r²SCAN predicts that Zr$_3$Pd$_2$Si$_4$ (space group #12) has a lattice parameter a of 10.19 Å, a unit-cell parameter b of 3.973 Å, a lattice parameter c of 7.891 Å, a mass density of 6.637 g/cm3, a mean NN distance of 2.497 Å and a conventional unit-cell parameter β of 110.3 deg.
HSE06 predicts that Tl2S (space group C2/m) has a calculated minimum direct energy gap of 0.887 eV. As measured, Tl2S (R-3) has a band gap of 1.0 eV (approximate).
r²SCAN gives Zn4Pb3Se3Te4 (space group R3m) a heat of formation of -0.48 eV/atom.
SevenNet-l3i5+D3(BJ) (machine-learned potential) gives C$_4$H$_{16}$Cl$_4$FeN$_2$ (space group #14) a volume per atom of 10.8 Å^3/atom. In the lab, it shows a volume of 11.92 Å³/atom (173 K, diffraction).